First-principles data

According to PET-OMAD-S (machine-learned potential), YCuS2 (P3m1, trigonal) (remark: without LO-TO splitting) has a maximum zone-center phonon frequency (no LO-TO splitting) of 343 1/cm. According to HSE06, LaLiSTe (R-3m, rhombohedral) ((10-10) biaxial strain, ε = +0.75%) (remark: without LO-TO splitting) has a maximum zone-center phonon frequency (no LO-TO splitting) of 309 1/cm. According to PBEsol, Sc4PdHg (P4/mmm, tetragonal) (remark: without LO-TO splitting) has a maximum zone-center phonon frequency (no LO-TO splitting) of 233 1/cm. According to PBEsol, aluminium telluride (Al2Te3) (Imm2, orthorhombic) (remark: without LO-TO splitting) has a maximum zone-center phonon frequency (no LO-TO splitting) of 347 1/cm. According to PET-OMat-S (machine-learned potential), Y4PAsBi2 (P2/m, monoclinic) (remark: without LO-TO splitting) has a maximum zone-center phonon frequency (no LO-TO splitting) of 240 1/cm. According to PBEsol, Tl3VSe4 (I-43m, cubic) ((111) biaxial strain, ε = +1.5%) (remark: without LO-TO splitting) has a maximum zone-center phonon frequency (no LO-TO splitting) of 373 1/cm. As measured, unstrained Tl3VSe4 (I-43m) has a highest zone-centre phonon of 365.9 cm⁻¹ (300 K, Raman). At the PET-OMat-S (machine-learned potential) level, Nb2FeNiSn2 (I-42d, tetragonal) (remark: without LO-TO splitting) shows a maximum zone-center phonon frequency (no LO-TO splitting) of 276 1/cm. At the r²SCAN level, KMgPCl6 (P312, trigonal) (remark: without LO-TO splitting) shows a maximum zone-center phonon frequency (no LO-TO splitting) of 366 1/cm. According to r²SCAN, rock-salt MgSe (Fm-3m) (-2.25% uniaxial strain along [111]) (remark: without LO-TO splitting) has a maximum zone-center phonon frequency (no LO-TO splitting) of 191 1/cm. At the rVV10 level, bismuth selenide iodide (BiSeI) (P63mc, hexagonal) (remark: without LO-TO splitting) shows a maximum zone-center phonon frequency (no LO-TO splitting) of 167 1/cm. Experimentally, BiSeI (Pnma) has a highest zone-centre phonon of 181 cm⁻¹ (film, Raman). According to r²SCAN, FePt2Zn (P4/mmm, tetragonal) (remark: without LO-TO splitting) has a maximum zone-center phonon frequency (no LO-TO splitting) of 257 1/cm. At the PBEsol level, RbAu3Te2 (P-3m1, trigonal) (remark: without LO-TO splitting) shows a maximum zone-center phonon frequency (no LO-TO splitting) of 207 1/cm. According to r²SCAN, Na2PdH6 (Fm-3m) (remark: without LO-TO splitting) has a maximum zone-center phonon frequency (no LO-TO splitting) of 2006 1/cm. At the PBEsol level, In2Al2As3Bi (R3m) (remark: without LO-TO splitting) shows a maximum zone-center phonon frequency (no LO-TO splitting) of 336 1/cm. According to PBEsol, CaSn2Se3 (P-3m1, trigonal) (remark: without LO-TO splitting) has a maximum zone-center phonon frequency (no LO-TO splitting) of 207 1/cm. According to PBEsol, ordered Cs0.4Li0.6I (C2/m, monoclinic) (at p = 4 GPa) (remark: without LO-TO splitting) has a maximum zone-center phonon frequency (no LO-TO splitting) of 382 1/cm. According to vdW-DF3-opt1, SnTe3 (P4/mmm, tetragonal) (remark: without LO-TO splitting) has a maximum zone-center phonon frequency (no LO-TO splitting) of 147 1/cm. At the HISS+SOC level, RbK4CuO2S (P4/mmm, tetragonal) (remark: without LO-TO splitting) shows a maximum zone-center phonon frequency (no LO-TO splitting) of 653 1/cm. At the r²SCAN level, Be5STe4 (R3m) (remark: without LO-TO splitting) shows a maximum zone-center phonon frequency (no LO-TO splitting) of 586 1/cm. According to BEEF-vdW, MgAu2Al (P4/mmm, tetragonal) (remark: without LO-TO splitting) has a maximum zone-center phonon frequency (no LO-TO splitting) of 251 1/cm. At the rVV10 level, ScZr2Al (P4/mmm, tetragonal) (remark: without LO-TO splitting) shows a maximum zone-center phonon frequency (no LO-TO splitting) of 243 1/cm. At the r²SCAN level, InSbF6 (C2/m, monoclinic) (under +0.75% shear between [100] and [010]) (remark: without LO-TO splitting) shows a maximum zone-center phonon frequency (no LO-TO splitting) of 552 1/cm. According to MACE-MPA-0 (machine-learned potential), Lu2MnCo2 (Immm, orthorhombic) (at the lattice parameters of Y2MnCo2) (remark: without LO-TO splitting) has a maximum zone-center phonon frequency (no LO-TO splitting) of 173 1/cm. At the r²SCAN level, In4AlP4Sb (Imm2, orthorhombic) (remark: without LO-TO splitting) shows a maximum zone-center phonon frequency (no LO-TO splitting) of 394 1/cm.